HSEsol predicts that Bi4O7 in P-1 has a calculated band gap of 2.39 eV. Measurements on it find a band gap of 1.89 eV (optical gap quoted from earlier work).
HSE06 predicts that ZnSb2F8 in C2/m has a calculated band gap of 5.69 eV.
HSE06 gives GaSbS4 in P2/m a calculated band gap of 0.81 eV.
HSE06 gives CuN3 in I4_1/amd a calculated band gap of 2.04 eV. When CuN3 (I41/a) is measured, the band gap is 4.17 eV.
optB86b-vdW predicts that SrPdIn2 in Cmcm has a calculated band gap of 0.00 eV.
HSE06 predicts that Li8SiO6 in P6_3cm has a calculated band gap of 6.50 eV.
r2SCAN predicts that Ti2WB2 in P4/mbm has a calculated band gap of 0.00 eV.
HSE06 gives CaBeSi2As4 in I-4 a calculated band gap of 1.54 eV.